Calculated properties

formula & symmetry & theory & volume [Å³/atom] & experimental value \\
\hline
Li$_{2}$Pb(OH)$_{6}$ & P2$_{1}$/c & DFT (r2SCAN) & 8.9 & - \\
C$_{17}$H$_{13}$BrN$_{4}$O$_{2}$S & P$\bar{1}$ & r²SCAN+rVV10 & 10.2 & - \\
BaCa$_{2}$Mg$_{2}$Sn$_{2}$ & R$\bar{3}$m & DFT (r2SCAN) & 31.1 & - \\
CaCoIr & Imma & DFT (r2SCAN) & 16.9 & - \\
Na3MgIn3Br8 & R-3m & r²SCAN+rVV10 & 31.2 & - \\
BaZnH$_{4}$ & I4$_{1}$/amd & DFT (r2SCAN) & 14.0 & - \\
CuSnO(AsO$_{4}$) & C2/c & DFT (r2SCAN) & 13.2 & - \\
Yb$_{3}$Cu$_{6}$Sn$_{5}$ & Immm & DFT (r2SCAN) & 19.3 & volume 19.66 Å³/atom (diffraction) \\